Simulation summary

formula	symmetry	case	measured	method	result
Li2Ga2Ge2Si10Se2S	P-3m1, no. 164	-	-	r2SCAN+rVV10	V/N 20.7 Å3/atom
YCuTe2	P3m1	-	-	a fit to the RPA's screening (on r2SCAN's bands)	range-separation parameter of the model dielectric function 1.22 Å⁻¹
zinc tantalate (ZnTa2O6)	Pbcn, no. 60	-	volume 11.32 Å³/atom (diffraction)	DFT (r2SCAN)	V/N 11.3 Å3/atom
Sn2GeO6	Pbcn	-	-	DFT (r2SCAN)	enthalpy of formation -1.81 eV/atom
Sr9B8O2N12S5	C2, no. 5	-	-	hybrid DFT (HSE06)	calculated Eg (direct) 1.90 eV
(001) LiY7GeSi7 surface	Pmmn, no. 59	-	-	DFT (r2SCAN)	E_vac − EF 3.44 eV
VMnP	Pnma	(210) surface	-	RPBE	RPBE E_ads(N2, molecular) -0.41 eV
Cu2In2O5	Pna21, no. 33	-	-	r2SCAN+U+rVV10	calculated Eg (direct) 1.58 eV
KCu3O4	P4/mmm, no. 123	-	-	r2SCAN+U	bulk elastic modulus 61 GPa
HfCdB	P-3m1	-	-	r2SCAN+rVV10	V/N 15.5 Å3/atom
La2SbTe	R-3m	-	-	r2SCAN+rVV10	V/N 34.3 Å3/atom
Sr3PbSc2As2O12	Pn-3m	-	-	DFT (r2SCAN)	V/N 12.0 Å3/atom
SrBe2N2	I4/mcm	-	-	evGW0	calculated band gap 3.74 eV
TaMoO5	C2/c	-	-	r2SCAN+U	V/N 12.1 Å3/atom
Ti3TaN4	Pm-3m, no. 221	-	-	DFT (r2SCAN)	γ (most stable face and termination, N-rich limit) 1.47 J/m²; Φ (lowest-energy face, lowest-energy termination, N-rich limit) 2.78 eV
(111) Y2CuO4 surface	Cmce, no. 64	-	-	r2SCAN+U+rVV10	surface energy σ 1.49 J/m²